First-principles data

NbSi (space group Amm2, orthorhombic) by DFT (LDA) → calculated energy gap 0.00 eV
CH6BF4N3 (space group R3m, rhombohedral), at 2 GPa by DFT (LDA) → calculated energy gap 5.68 eV [experiment: CH6BF4N3 (R3m) at ambient pressure: optical gap = 6.42 eV (UV transmission cut-off edge)]